Benchmark for MnTiO3-I

### Volume
| source | value | notes |
|---|---|---|
| LDA | 10.05 Å³/atom | calculated |
| HSE | 10.82 Å³/atom | calculated |
| GGA-PBE | 10.94 Å³/atom | calculated |
| MACE-MPA-0 (machine-learned potential) | 11.42 Å³/atom | calculated |
| r²SCAN | 10.74 Å³/atom | calculated |
| vdW-DF-cx | 10.57 Å³/atom | calculated |
| SevenNet-l3i5 (machine-learned potential) | 11.26 Å³/atom | calculated |
| r2SCAN+D4 | 10.66 Å³/atom | calculated |
| PBE0 | 10.82 Å³/atom | calculated |
| GGA-PBEsol | 10.49 Å³/atom | calculated |
| optB88-vdW | 10.78 Å³/atom | calculated |
| MS2 | 10.71 Å³/atom | calculated |
| vdW-DF2 | 11.45 Å³/atom | calculated |
| AM05 | 10.5 Å³/atom | calculated |
| expt. | 10.89 Å³/atom | diffraction |
| expt. | 10.89 Å³/atom | diffraction |

### Density
| source | value | notes |
|---|---|---|
| HSE | 4.63 g/cm³ | calculated |
| GGA-PBEsol | 4.739 g/cm³ | calculated |
| GGA-PBE | 4.579 g/cm³ | calculated |
| r2SCANh | 4.66 g/cm³ | calculated |
| r2SCAN0 | 4.68 g/cm³ | calculated |
| r2SCAN+rVV10 | 4.7 g/cm³ | calculated |
| r2SCAN+U | 4.59 g/cm³ | calculated |
| r²SCAN | 4.66 g/cm³ | calculated |
| r2SCAN+U+rVV10 | 4.63 g/cm³ | calculated |
| expt. | 4.54 g/cm³ | pyrophanite |
| expt. | 4.55 g/cm³ | - |
| expt. | 4.596 g/cm³ | ilmenite, X-ray cell |

### Highest zone-center phonon (calculated without LO-TO splitting)
| source | value | notes |
|---|---|---|
| r2SCAN+D4 | 671 cm⁻¹ | calculated |
| GGA-PBEsol | 629 cm⁻¹ | calculated |
| PBE0 | 702 cm⁻¹ | calculated |
| optB88-vdW | 628 cm⁻¹ | calculated |
| AM05 | 630 cm⁻¹ | calculated |
| r²SCAN | 667 cm⁻¹ | calculated |
| BLYP | 615 cm⁻¹ | calculated |
| LDA | 627 cm⁻¹ | calculated |
| SCAN | 668 cm⁻¹ | calculated |
| MS2 | 654 cm⁻¹ | calculated |
| RPBE | 622 cm⁻¹ | calculated |
| GGA-PBE | 625 cm⁻¹ | calculated |
| HSE | 700 cm⁻¹ | calculated |
| B3LYP | 684 cm⁻¹ | calculated |
| expt. | 684 cm⁻¹ | ilmenite, ceramic, 300 K, Raman spectroscopy |

### Static dielectric constant
| source | value | notes |
|---|---|---|
| r2SCAN+U, with HSE06's ε∞ | 21.2 | calculated |
| PBEsol+U | 23.2 | calculated |
| expt. | 20.4 | ceramic, microwave frequency |

### Lattice constant c
| source | value | notes |
|---|---|---|
| vdW-DF2 | 14.56 Å | calculated |
| vdW-DF-cx | 14.12 Å | calculated |
| PBE0 | 14.29 Å | calculated |
| RPBE | 14.52 Å | calculated |
| HSE | 14.29 Å | calculated |
| r²SCAN | 14.22 Å | calculated |
| BLYP | 14.51 Å | calculated |
| LDA | 13.88 Å | calculated |
| r2SCAN+rVV10 | 14.15 Å | calculated |
| GGA-PBEsol | 14.09 Å | calculated |
| r2SCAN+U | 14.29 Å | calculated |
| BEEF-vdW | 14.45 Å | calculated |
| r2SCAN+D4 | 14.16 Å | calculated |
| GGA-PBE | 14.33 Å | calculated |
| expt. | 14.286 Å | powder |
| expt. | 14.36 Å | E2_2 (ilmenite type) |
| expt. | 14.18 Å | pyrophanite, ilmenite type, 298 K, X-ray diffraction |
| expt. | 14.333 Å | ilmenite |

### Lattice constant a
| source | value | notes |
|---|---|---|
| r2SCANh | 5.114 Å | calculated |
| r²SCAN | 5.117 Å | calculated |
| HSE | 5.121 Å | calculated |
| revPBE | 5.175 Å | calculated |
| GGA-PBEsol | 5.078 Å | calculated |
| r2SCAN+U | 5.143 Å | calculated |
| GGA-PBE | 5.142 Å | calculated |
| LDA | 5.008 Å | calculated |
| BLYP | 5.183 Å | calculated |
| r2SCAN+D4 | 5.107 Å | calculated |
| PBE0 | 5.121 Å | calculated |
| r2SCAN+rVV10 | 5.106 Å | calculated |
| BEEF-vdW | 5.171 Å | calculated |
| vdW-DF-cx | 5.094 Å | calculated |
| expt. | 5.137 Å | ilmenite, 298 K |
| expt. | 5.155 Å | pyrophanite, ilmenite type, 298 K, X-ray diffraction |